When tetragonal Hf2N (P4_2/mnm, #136) (external pressure of 16 GPa) is calculated with SCAN, the DOS near EF (about ±0.2 eV) is 0.394 states/eV per atom. When Pt2PdNiGe4 (Pm) is calculated with PBEsol, the DOS near EF (about ±0.2 eV) is 0.307 states/eV per atom. We ran PBEsol on tetragonal Si5C3Ge2 (I-4m2, #119) (under biaxial strain of +3% in the (001) plane, other dimensions fixed) and found that its DOS near EF (about ±0.2 eV) is 0.199 states/eV per atom, its elastic strain energy is 20.55 meV atom⁻¹ and its mean biaxial stress (tension positive) is 7.191 GPa. We ran r2SCAN on tetragonal ZnPtSeTe (P4/mmm, #123) and found that its DOS near EF (about ±0.2 eV) is 0.283 states/eV per atom and its average Fermi velocity is 10.98 10⁵ m/s. When monoclinic NiCoGeSi (P2_1, #4) is calculated with r2SCAN, the DOS near EF (about ±0.2 eV) is 0.442 states/eV per atom. We ran r2SCAN on tetragonal Hf2CN (P4/mmm, #123) and found that its DOS near EF (about ±0.2 eV) is 0.206 states/eV per atom and its average Fermi velocity is 9.544 10⁵ m/s. When trigonal HgCdAsCl (P3m1, #156) (external pressure of 0.5 GPa) is calculated with r2SCAN+rVV10, the DOS near EF (about ±0.2 eV) is 0.141 states/eV per atom. We ran LDA on cubic VZr3C4 (Pm-3m, #221) (under biaxial strain of +2% in the (110) plane, other dimensions fixed) and found that its DOS near EF (about ±0.2 eV) is 0.352 states/eV per atom, its elastic strain energy is 17.84 meV atom⁻¹ and its mean biaxial stress (tension positive) is 11.75 GPa. When orthorhombic Ag2Mg (Immm, #71) is calculated with r2SCAN, the DOS near EF (about ±0.2 eV) is 0.289 states/eV per atom and the average Fermi velocity is 12.85 10⁵ m/s. When tetragonal IrSe2 (P4_2/mnm, #136) is calculated with PBEsol, the DOS near EF (about ±0.2 eV) is 1.133 states/eV per atom. We ran r2SCAN on tetragonal RuSrO3 (I4/mcm, #140) and found that its DOS near EF (about ±0.2 eV) is 0.233 states/eV per atom, its spin polarization P close to the Fermi level is -94.12 % and its largest atomic spin magnetic moment is 1.115 μB. Measurements on RuSrO3 (Pnma) find an ordered moment of 1.4 μB (for Ru, neutron powder diffraction). When rock-salt NbC is calculated with r2SCAN, the DOS near EF (about ±0.2 eV) is 0.354 states/eV per atom, the average Fermi velocity is 8.416 10⁵ m/s, the isotropic shear modulus μ (Hill approximation) is 211.8 GPa, the E_Hill is 518.3 GPa, the c11 is 676.2 GPa and the c12 is 130.7 GPa. Measurements on it find a shear modulus of 200 GPa (cubic, 293 K), a Young's modulus of 580 GPa, a C11 of 620 GPa (rock salt, single crystal) and a C12 of 200 GPa (rock salt, single crystal). When orthorhombic Sn2Ga3Ag3 (Pmm2, #25) (external pressure of 0.5 GPa) is calculated with PBE, the DOS near EF (about ±0.2 eV) is 0.394 states/eV per atom. When TaNbAl6 (C2/m) is calculated with r2SCAN+SOC, the DOS near EF (about ±0.2 eV) is 0.121 states/eV per atom. When tetragonal V2O2Te (I4_1md, #109) (external pressure of 15 GPa) is calculated with LDA+U, the DOS near EF (about ±0.2 eV) is 0.473 states/eV per atom, the spin polarization P close to the Fermi level is 21.16 % and the largest atomic spin magnetic moment is 1.628 μB. We ran PBEsol on tetragonal ordered Cd0.5Hg0.5O (P4/mmm, #123) (+1.6% (001) biaxial strain) and found that its DOS near EF (about ±0.2 eV) is 0.160 states/eV per atom and its average Fermi velocity is 3.807 10⁵ m/s. We ran LDA on MnFeCo4Ni2 (P3m1) (+1% biaxial strain in the (0001) plane) and found that its DOS near EF (about ±0.2 eV) is 1.282 states/eV per atom, its spin polarization P close to the Fermi level is -20.88 % and its largest atomic spin magnetic moment is 2.056 μB. When cubic AlFe3Ge (Pm-3m, #221) is calculated with PBEsol (remark: doubtful), the DOS near EF (about ±0.2 eV) is 1.127 states/eV per atom. When CoPt (Pm-3m) is calculated with SCAN, the DOS near EF (about ±0.2 eV) is 0.709 states/eV per atom, the average Fermi velocity is 4.931 10⁵ m/s, the spin polarization P close to the Fermi level is -75.70 % and the largest atomic spin magnetic moment is 2.159 μB. In the lab, CoPt (P4/mmm) shows an ordered moment of 1.7 μB (for Co, on a powder). We ran PBE on hexagonal NiMnP (P-62m, #189) (under biaxial strain of +1.6% in the (11-20) plane, other dimensions fixed) and found that its DOS near EF (about ±0.2 eV) is 0.631 states/eV per atom, its spin polarization P close to the Fermi level is -40.56 % and its largest atomic spin magnetic moment is 2.744 μB. We ran vdW-DF-cx on monoclinic ordered PdGe0.5Si0.5 (P2_1, #4) (at the lattice parameters of Ni2GeSi) and found that its DOS near EF (about ±0.2 eV) is 0.245 states/eV per atom. When trigonal CSi5 (P3m1, #156) is calculated with r2SCAN, the DOS near EF (about ±0.2 eV) is 0.068 states/eV per atom. We ran PBEsol on tetragonal Ru2YP2 (I4/mmm, #139) and found that its DOS near EF (about ±0.2 eV) is 0.367 states/eV per atom. We ran SCAN on monoclinic ZnNi4Mn2Ge (C2/m, #12) and found that its DOS near EF (about ±0.2 eV) is 0.396 states/eV per atom, its spin polarization P close to the Fermi level is 2.85 % and its largest atomic spin magnetic moment is 3.606 μB.